Task: estimate the r2SCAN result for SmAl₂Ge₂ (P-3m1).
Answer: mean atomic volume 21 Å³ per atom

Q: What does HSEsol give for CsAuCl₂ (P6₃/mmc)?
A: The mean atomic volume is 48 Å³ per atom.

Task: estimate the PBE result for La₃Ni₃SbAs₂ (Cmcm).
Answer: mean atomic volume 22 Å³ per atom

Q: What does r2SCAN give for CuO (Cccm)?
A: The mean atomic volume is 10 Å³ per atom.
When CuO (C2/c) is measured, the volume is 10.13 Å³/atom (diffraction).

Q: What does r2SCAN give for Rb₂SnTeO₆ (P-31c)?
A: The mean atomic volume is 17 Å³ per atom.

Q: What does r²SCANh give for LiCaP (P6₃/mmc)?
A: The mean atomic volume is 19 Å³ per atom.

Q: What does r²SCAN+rVV10 give for Cs₃LuBr₆ (P2₁/c)?
A: The mean atomic volume is 41 Å³ per atom.

Q: What does PBE give for LiCrVCl6 (Pnn2)?
A: The mean atomic volume is 21 Å³ per atom.